Compound  Symmetry  Case  experiment  Method  Remark  Result
YBiO3  R-3, No. 148  -  -  r2SCAN  -  static relative permittivity 12.6
Y2Zr2N3  R-3m, No. 166  -  -  r2SCAN  -  shear modulus of elasticity 52 GPa; Young's modulus E 140 GPa
LiAlC  Pnma, No. 62  -  -  r²SCAN+rVV10  -  B0 126 GPa
Li3Ni2Al3O8  C2/m  -  -  r²SCAN+U  -  formation enthalpy -2.54 eV per atom
KHC2O  P1, No. 1  -  -  HSE06  -  calculated band gap 0.36 eV
tetragonal zinc phosphide  -  (1 0 1) face  -  r2SCAN  -  ionization potential 4.60 eV
ferric arsenate  I-4, No. 82  -  FeAsO4 (P21/c): formation enthalpy = -899 kJ/mol, or -1.553 eV/atom (298.15 K, calorimetry)  r²SCAN+U  -  formation enthalpy -1.50 eV per atom
CaNd2Os3Si9  Cmmm  -  -  r2SCAN  -  B0 117 GPa
AgMg3GaTe5  C2221, No. 20  -  -  r²SCAN+rVV10  -  atomic volume 32.1 Å³/atom
Pt5Cd3  I4/mmm, No. 139  -  -  r2SCAN  -  B0 186 GPa
FeAlN  P4/mmm, No. 123  -  -  r2SCAN  the magnetic order is undecided  maximum on-site magnetic moment 2.74 μ_B; spontaneous magnetization 1.07 T; absolute value of the spin polarization at EF 70 %; E(lowest non-FM order) − E(FM) 0.0 meV per magnetic atom
Ti2TaO3  P4/mmm, No. 123  -  -  r2SCAN  -  net magnetization 0.00 μB/atom
NaMoAs  P21/m, No. 11  -  -  r²SCAN+rVV10  -  ρ 5.22 g/cc; energy relative to competing phases 34 meV atom⁻¹; E_coh per atom 3.77 eV per atom; density of states at the Fermi level 0.41 per eV per atom
LiCu4Mg5(SO4)5F5  P-1, No. 2  -  -  r2SCAN  -  EST (hole) 1.39 eV; depth of the hole polaron level 2.79 eV
CdAlSbSe  R3m, No. 160  H_i center  -  r²SCAN, against HSE06's band edges  -  donor ionization energy 0.30 eV; acceptor charge transition level referenced to the VBM 0.93 eV; min(ET − EV, EC − ET) for the deepest defect level 0.30 eV; formation energy of H_i⁺ at the VBM 1.04 eV
Ti3Ga2N2  I4/mmm, No. 139  -  -  r2SCAN  -  B0 172 GPa